C4HN5 (P21/c): calculated and measured properties

Volume
- calculated, rVV10: 12.24 Å³/atom
- calculated, r²SCAN+D3(BJ): 12.25 Å³/atom
- calculated, PET-MAD-S 1.6+D3(BJ) (machine-learned potential): 12.57 Å³/atom
- calculated, r²SCAN+rVV10: 12.06 Å³/atom
- calculated, PET-OMAD-S+D3(BJ) (machine-learned potential): 12.03 Å³/atom
- calculated, r²SCAN+D3(BJ)-ATM: 12.36 Å³/atom
- calculated, r²SCAN+D4: 12.33 Å³/atom
- measured: 12.72 Å³/atom (200 K, diffraction)
- measured: 12.52 Å³/atom (110 K, diffraction)